Q: What does PBEsol give for rhombohedral Hf2ZrCP (R3m, No. 160)?
A: The electronic density of states near the Fermi level (within about 0.2 eV) is 0.774 states/eV per atom.

Q: What does RPBE give for tetragonal ZrTi3NbN5 (I4mm, No. 107)?
A: The electronic density of states near the Fermi level (within about 0.2 eV) is 0.408 states/eV per atom.

Q: What does PBEsol give for InGaAlP3 (Imm2)?
A: The lattice parameter a is 3.946 Å, the b-axis lattice constant is 3.953 Å, the c-axis lattice parameter is 16.83 Å, the crystal density is 3.851 g cm⁻³ and the mean nearest-neighbor separation is 2.398 Å.

Task: estimate the PBE result for CuBiS2 (Pnma) (-3% uniaxial strain along [100]).
Answer: longest Bi–neighbour distance in the first coordination sphere 2.688 Å and mean transverse strain ε_trans 0.788 %

Task: estimate the rev-vdW-DF2 result for hexagonal WReS4 (P-6m2, No. 187) (on the lattice of WReSe4).
Answer: mean nearest-neighbor separation 2.424 Å and mean bond length between the S site and its 3 nearest neighbours 2.424 Å

Task: estimate the PBEsol result for trigonal Pt4AlTlP3I3 (P3m1, No. 156).
Answer: electronic density of states near the Fermi level (within about 0.4 eV) 0.429 states/eV per atom

Q: What does AM05 give for cubic copper (Fm-3m, No. 225)?
A: The cell volume per atom is 11.2 Å³ per atom.
When it is measured, the volume is 11.83 Å³/atom (diffraction).

Task: estimate the GW (G0W0@PBE) result for rhombohedral TlGeI3 (R3m, No. 160) (+0.8% uniaxial strain along [0001]).
Answer: calculated lowest direct bandgap 1.508 eV

Task: estimate the PBE result for a sheet of FeI2.
Answer: net spin moment 1.33 μ_B/atom

Q: What does PBEsol give for cubic strontium difluoride (-0.5% biaxial strain in the (110) plane) (remark: without LO-TO splitting)?
A: The highest Γ-point phonon frequency is 288 1/cm.
Measurements on unstrained SrF2 (fluorite, Fm-3m) find a highest zone-centre phonon of 383 cm⁻¹ (300 K).

Q: What does r2SCAN give for hcp elemental ruthenium?
A: The electronic density of states near the Fermi level (within about 0.2 eV) is 0.777 states/eV per atom.

Q: What does PBEsol give for B2 CoFe (Pm-3m, No. 221)?
A: The electronic density of states near the Fermi level (within about 0.2 eV) is 0.726 states/eV per atom, the spin polarization around the Fermi energy is -60.64 %, the Voigt–Reuss–Hill shear modulus is 102.6 GPa, the Young's modulus E in the Hill approximation is 266.4 GPa, the C11 is 296.6 GPa and the C12 is 182.1 GPa.

Task: estimate the SevenNet-0 (machine-learned potential) result for orthorhombic Mn3SeTe2 (Imm2, No. 44).
Answer: cell volume per atom 30.1 Å³ per atom

Q: What does TASK give for wurtzite InN (P63mc) (+3.6% shear strain between [0001] and [1-100])?
A: The calculated lowest direct bandgap is 0.431 eV.
When unstrained InN (P63mc) is measured, the band gap is 0.7 eV (approximate).

Task: estimate the revPBE+SOC result for niggliite (PtSn).
Answer: electronic density of states near the Fermi level (within about 0.2 eV) 0.374 states/eV per atom and average electron speed at the Fermi level 9.608 10⁵ m/s

Task: estimate the SevenNet-0+D3(BJ) (machine-learned potential) result for B1 zinc monoxide.
Answer: formation energy per atom -1.39 eV per atom
In the lab, ZnO (zincite, P63mc) shows a formation enthalpy of -348.28 kJ/mol (298 K).